formula & space group & case & method & remark & result & experiment \\
\hline
CoFePd & I4mm, tetragonal & - & GGA-PBE & - & density of states within about 0.2 eV of the Fermi level 0.898 states/eV per atom; mean Fermi velocity 2.572 10⁵ m/s; spin polarisation near the Fermi level -70.67 %; largest spin moment on one atom 2.869 μB & - \\
Co$_{4}$MoNb & F$\bar{4}$3m, cubic & uniaxially strained by +3% along [111] & GGA-PBEsol & - & density of states within about 0.2 eV of the Fermi level 1.760 states/eV per atom; energy relative to the unstrained cell 10.44 meV/atom; uniaxial stress, positive in tension 9.749 GPa & - \\
HfSe$_{2}$Te$_{2}$W & P$\bar{6}$m2, hexagonal & - & LDA & - & density of states within about 0.2 eV of the Fermi level 0.639 states/eV per atom & - \\
Ge$_{4}$Mn$_{3}$Ru & R3, rhombohedral & at 4 gigapascals & GGA-PBE & - & density of states within about 0.2 eV of the Fermi level 0.531 states/eV per atom; spin polarisation near the Fermi level -22.22 %; largest spin moment on one atom 2.300 μB & - \\
NbN & Fm-3m & on the lattice of ZrN & optB88-vdW & - & density of states within about 0.2 eV of the Fermi level 0.573 states/eV per atom; shear modulus (Hill average) 86.82 GPa; Young's modulus (Hill average) 224.2 GPa; elastic constant C11 359.5 GPa; elastic constant C12 88.86 GPa; elastic constant C44 64.00 GPa & unstrained NbN (Fm-3m): shear modulus 165 GPa (Voigt average of elastic constants measured by neutron scattering), C11 608 GPa (295 K, neutron scattering), C12 134 GPa (295 K, neutron scattering), C44 117 GPa (295 K, neutron scattering); unstrained NbN (cubic, Fm-3m): Young's modulus 360 GPa (298 K) \\
Fe$_{2}$HfV & Fm$\bar{3}$m, cubic & - & TPSS & - & density of states within about 0.2 eV of the Fermi level 0.862 states/eV per atom; mean Fermi velocity 2.805 10⁵ m/s; spin polarisation near the Fermi level 62.38 %; largest spin moment on one atom 0.872 μB & - \\
N$_{2}$WZr & R$\bar{3}$m, rhombohedral & - & r²SCAN & - & density of states within about 0.2 eV of the Fermi level 0.449 states/eV per atom; mean Fermi velocity 6.213 10⁵ m/s & - \\
CHfTi & R3m, rhombohedral & (10$\bar{1}$0)-plane biaxial strain: +1.5% & optB86b-vdW & - & density of states within about 0.2 eV of the Fermi level 0.614 states/eV per atom; mean Fermi velocity 3.093 10⁵ m/s & - \\
CoFeNi$_{2}$ & Pmma, orthorhombic & - & revPBE & - & density of states within about 0.2 eV of the Fermi level 0.773 states/eV per atom; spin polarisation near the Fermi level -61.08 %; largest spin moment on one atom 2.788 μB & - \\
IrO$_{2}$ & P4$_{2}$/mnm, tetragonal & at 8 gigapascals & vdW-DF2 & - & density of states within about 0.2 eV of the Fermi level 0.542 states/eV per atom & - \\
InSe & F$\bar{4}$3m, cubic & - & PBE+D3(BJ) & - & density of states within about 0.2 eV of the Fermi level 0.594 states/eV per atom; mean Fermi velocity 4.788 10⁵ m/s; energy relative to the P63/mmc structure 259.2 meV/atom & - \\
Sb$_{2}$Se$_{2}$Te & R$\bar{3}$m, rhombohedral & in the Ga$_{2}$Se$_{2}$Te lattice & PBE+D3 & - & density of states within about 0.2 eV of the Fermi level 0.203 states/eV per atom & - \\
Cu$_{3}$S$_{4}$Sb & R3m, rhombohedral & at 1.5 gigapascals & PBE+D3(BJ) & - & density of states within about 0.2 eV of the Fermi level 0.630 states/eV per atom & - \\
L10 FePt & - & - & rSCAN & - & density of states within about 0.2 eV of the Fermi level 0.625 states/eV per atom; mean Fermi velocity 5.313 10⁵ m/s; spin polarisation near the Fermi level -56.39 %; largest spin moment on one atom 3.227 μB & ordered moment 2.8 μB (for Fe, by neutron diffraction, on a bulk sample) \\
Cu$_{2}$HfMgSe$_{4}$ & P$\bar{3}$m1, trigonal & - & r²SCAN & - & density of states within about 0.2 eV of the Fermi level 0.431 states/eV per atom & - \\
ordered Si$_{2.5}$Ge$_{0.5}$C$_{2}$ & Cm, monoclinic & +1% strain along [100], no Poisson relaxation & GGA-PBEsol & - & density of states within about 0.2 eV of the Fermi level 0.110 states/eV per atom; energy relative to the unstrained cell 1.165 meV/atom; uniaxial stress, positive in tension 3.698 GPa & - \\
S$_{6}$SnSrTi$_{2}$ & P4/mmm, tetragonal & - & GGA-PBE & doubtful & density of states within about 0.2 eV of the Fermi level 0.251 states/eV per atom & - \\
ThAl2 & P6/mmm & -1.2% uniaxial strain along [0001] & GGA-PBEsol & - & density of states within about 0.2 eV of the Fermi level 0.260 states/eV per atom; mean Fermi velocity 4.582 10⁵ m/s; energy relative to the unstrained cell 0.598 meV/atom; uniaxial stress, positive in tension -0.678 GPa & - \\
AuCuSn8 & C222 & +1% uniaxial strain along [100] & r²SCAN & doubtful & density of states within about 0.2 eV of the Fermi level 0.426 states/eV per atom & - \\
SrSn2 & P6/mmm & - & SCAN & - & density of states within about 0.2 eV of the Fermi level 0.452 states/eV per atom & - \\
Li$_{6}$Pb$_{2}$Pt & P$\bar{6}$2m, hexagonal & - & GGA-PBE & - & density of states within about 0.2 eV of the Fermi level 0.234 states/eV per atom & - \\
ClY & F$\bar{4}$3m, cubic & - & LDA & - & density of states within about 0.2 eV of the Fermi level 1.363 states/eV per atom; mean Fermi velocity 2.565 10⁵ m/s; energy relative to the R-3m structure 475.3 meV/atom & - \\
RhCu2Al3 & Fmm2 & at 10 GPa & GGA-PBEsol & - & density of states within about 0.2 eV of the Fermi level 0.274 states/eV per atom & - \\
InN & P$\bar{6}$m2, hexagonal & - & PBE+D3(BJ) & - & density of states within about 0.2 eV of the Fermi level 0.183 states/eV per atom; mean Fermi velocity 3.984 10⁵ m/s; energy relative to the wurtzite structure 527.1 meV/atom & - \\